Computed values

With HSE06@PBE, we obtain for a (010) thin film of InGaAlAs3 (thickness ≈ 10 Å, indexed as {100} in the underlying tetragonal cell, P substituted for the outermost As) a calculated Eg^dir of 1.566 eV.
With DFT (PBEsol), we obtain for ordered Sr0.5Ca0.5 (space group P4/mmm, No. 123) a volume per atom of 43.9 Å3/atom.
With PBE+D3(BJ), we obtain for NbW3Se3STe4 (space group Pm, No. 6) an energy of mixing ΔE_mix (reference states: NbW3Se4Te4 and NbW3S4Te4, both in space group Pm) of 3.152 meV per atom.
Calculations on α-ZrSi (100) (space group Pnma, No. 62) (10.4 Å thick film) with DFT (PBE) (remark: doubtful: it includes the strain energy of another functional's geometry) yield a γ_surf of 2.36 J m-2.
With DFT (PBEsol), we obtain for the (11-20) surface of MgCd4Se3Te2 (space group R3m) (4.4 Å film) an ionization potential (IP) of 5.68 eV.
Calculations on the neutral N vacancy (VN) in epsilon-Ti2N (24-atom cell, N-rich growth conditions) with DFT (PBE) yield an E_f of 4.26 eV.
Measurements on bulk Bi2S1.5Te1.5 (alloy, R-3m) find a band gap of 0.2 eV (ARPES at 10-80 K). With hybrid DFT (HSE06), we obtain for a 2D sheet of ordered Bi2S1.5Te1.5 (space group C2/m, No. 12) (1-layer-thick film) a calculated Eg^dir of 1.266 eV.
Calculations on a 2D sheet of WMo2S6 (space group Cm, No. 8) (2-layer) with hybrid DFT (HSE06) yield a calculated Eg^dir of 1.706 eV.
Calculations on the neutral N vacancy (VN) (site 3 of 4) in α-Ge3N4 (cell size N_atoms = 28) with DFT (PBEsol) (remark: doubtful: differences from other cells or methods may come from unequal k-meshes, smearings or other settings) yield a max. atomic spin moment ms of 0.060 Bohr magnetons.
With DFT (r2SCAN), we obtain for Sr5CdO6 (space group Pmmm, No. 47) a calculated bandgap energy of 2.77 eV.
With DFT (PBEsol), we obtain for wurtzite AlP (11-20) (13.5 Å thick film) an ionization potential (IP) of 5.74 eV.
Calculations on a 2D sheet of rhombohedral BN (1-layer-thick film) with r2SCAN+rVV10 yield a directionally averaged hole effective mass (harmonic mean) of 0.651 m0.
With MACE-MPA-0+D3(BJ) (machine-learned potential), we obtain for Se substituting for Te (site 1 of 5) in BiSb3STe5 (space group R3m) (1 in 20) a substitution energy E_sub of -0.21 eV.
Calculations on Zr2TiC3 (space group Immm, No. 71) with DFT (PBE) yield a cell length a of 3.249 angstrom, a lattice parameter b of 4.607 angstrom, a c-axis length of 9.732 angstrom, a density of 6.072 g/cm3, an average nearest-neighbor distance of 2.269 angstrom and a minimum distance between any two atoms of 2.245 angstrom.
Calculations on ordered Sn0.5Ge0.5O2 (space group I-4m2, No. 119) with DFT (r2SCAN) yield an E_f of -1.74 eV per atom.
With PBE+D3(BJ), we obtain for Bi2InSbTe6 (space group Pm, No. 6) an E_f of -0.20 eV per atom.
With PBE+D3, we obtain for a neutral Zn antisite on the Ge site (ZnGe) in Zn2SnGeO6 (space group R3, No. 146) (cell size N_atoms = 40) a total spin magnetic moment of the cell of 2 Bohr magnetons and a max. atomic spin moment ms of 0.190 Bohr magnetons.
With DFT (PBE), we obtain for the (010) surface of Cd2ZnSTe2 (space group Cm) (8.8 Å film) a γ_surf of 0.22 J m-2.
Calculations on Hf on the Ti site (HfTi) (next to 6 Ta and 8 W) in TiTaW2 (space group P-3m1, No. 164) (with 16.7% hafnium) with DFT-LDA yield a density of states N(E) averaged over approximately EF ± 0.4 eV of 0.999 states/eV per atom.
In the lab, PdCoO2 (R-3m) shows a work function of 7.8 eV (single crystal, (0001) face, scanning tunnelling microscopy). With DFT-LDA, we obtain for the (11-20) surface of delafossite PdCoO2 (space group R-3m) (7.0 Å film) a work function φ of 5.04 eV.
With PET-OMAD-S+D3(BJ) (machine-learned potential), we obtain for ZnCdHg2I8 (space group I-42m) a bulk modulus K of 20 GPa.
Calculations on Lu3AlO6 (space group R-3) with SevenNet-l3i5 (machine-learned potential) yield a volume per atom of 12.5 Å3/atom.
Calculations on Hg on the Ga site (HgGa) in Ga2MoO6 (space group P42/mnm, No. 136) (site fraction 1/8) with DFT (r2SCAN) (remark: doubtful) yield a calculated largest gap near EF of 0.794 eV.
With vdW-DF-cx, we obtain for the (110) surface of W (space group Im-3m) (20.1 Å film) a density of states N(E) averaged over approximately EF ± 0.2 eV of 0.581 states/eV per atom.